{"compound": "FeNiB2", "space_group": "Amm2", "system": "-1.5% biaxial strain in the (001) plane", "method": "PW91", "magnetic moment per atom [μB per atom]": 0.24}
{"compound": "rhombohedral SnMg₂GeO₆", "space_group": "R3", "method": "SevenNet-0 (machine-learned potential)", "remark": "without LO-TO splitting", "ω_max(Γ) [cm^-1]": 628}
{"compound": "monoclinic VCrS₄", "space_group": "P2/m", "system": "(001) in-plane biaxial strain of +2%", "method": "PBE+D3(BJ)", "longest V bond length in the first coordination shell [Å]": 2.352, "relative change in the (001) interplanar spacing [%]": -2.302}
{"compound": "HfSeTe", "system": "sheet", "method": "GGA-PBEsol", "workfunction [eV]": 4.83}
{"compound": "monoclinic ordered GeSe₀.₅Te₀.₅", "space_group": "Cm", "system": "(010) in-plane biaxial strain of -1%", "method": "r²SCAN", "longest Se bond length in the first coordination shell [Å]": 3.199, "relative change in the (010) interplanar spacing [%]": 0.481}
{"compound": "tetragonal Ga₂Zr₃", "space_group": "P4/mbm", "system": "(001) in-plane biaxial strain of +1.5%", "method": "GGA-PBEsol", "a-axis lattice constant [Å]": 7.375, "lattice parameter c [Å]": 3.578, "mass per unit volume [g/cm^3]": 7.050, "⟨dNN⟩ [Å]": 2.705, "smallest first-neighbour distance of zirconium [Å]": 2.753, "longest Zr bond length in the first coordination shell [Å]": 3.252, "experiment": "unstrained Ga2Zr3 (P4/mbm): a = 7.349, c = 3.692 Å (diffraction)"}
{"compound": "hexagonal ordered In₀.₅Ga₀.₅Te", "space_group": "P6̄m2", "method": "r²SCAN+rVV10", "mean atomic volume [A^3/atom]": 33.2}
{"compound": "tetragonal Ni₉Fe₂Mn", "space_group": "P4/mmm", "method": "r²SCAN", "magnetic moment per atom [μB per atom]": 1.33}
{"compound": "tetragonal Mn₂SrBaO₆", "space_group": "P4/mmm", "method": "GGA-PBEsol", "remark": "not the ground state", "mean atomic volume [A^3/atom]": 11.4}
{"compound": "monoclinic Ti₅ZrN₆", "space_group": "C2/m", "method": "GGA-PBEsol", "remark": "doubtful: it includes the strain energy of another functional's geometry", "ΔHf [eV atom⁻¹]": -1.88}
{"compound": "monoclinic In₂Mg₃GeO₈", "space_group": "Cm", "system": "fixed Cd₃In₂GeO₈ cell", "method": "LDA", "calculated minimum direct band gap [eV]": 1.224}
{"compound": "FePtAuNi", "space_group": "Pmmm", "system": "at 8 GPa", "method": "GGA-PBE", "mean atomic volume [A^3/atom]": 13.7}
{"compound": "monoclinic ordered W₀.₂₅Mo₀.₇₅Te₂", "space_group": "Pm", "system": "+1% [010] uniaxial strain", "method": "r²SCAN+rVV10", "electronic DOS in a window of about ±0.4 eV centered on the Fermi energy [states/eV per atom]": 0.303}
{"compound": "tetragonal VLaNaO₄", "space_group": "I4mm", "system": "sheared by +5.4% between the [001] and [100] axes", "method": "SevenNet-l3i5 (machine-learned potential)", "strain-induced change in total energy [meV atom⁻¹]": 5.590, "tangential stress [GPa]": 2.531}
{"compound": "hexagonal ordered Ta₀.₅Nb₀.₅N", "space_group": "P6̄m2", "system": "(0001) in-plane biaxial strain of -2.4%", "method": "r²SCAN", "electronic DOS in a window of about ±0.2 eV centered on the Fermi energy [states/eV per atom]": 0.042}
{"compound": "tetragonal WO₃", "space_group": "P4̄2₁m", "method": "AM05", "calculated minimum direct band gap [eV]": 1.150, "experiment": "WO3 (P21/c): smallest direct gap = 3.5 eV (direct optical gap, photoelectrochemical)"}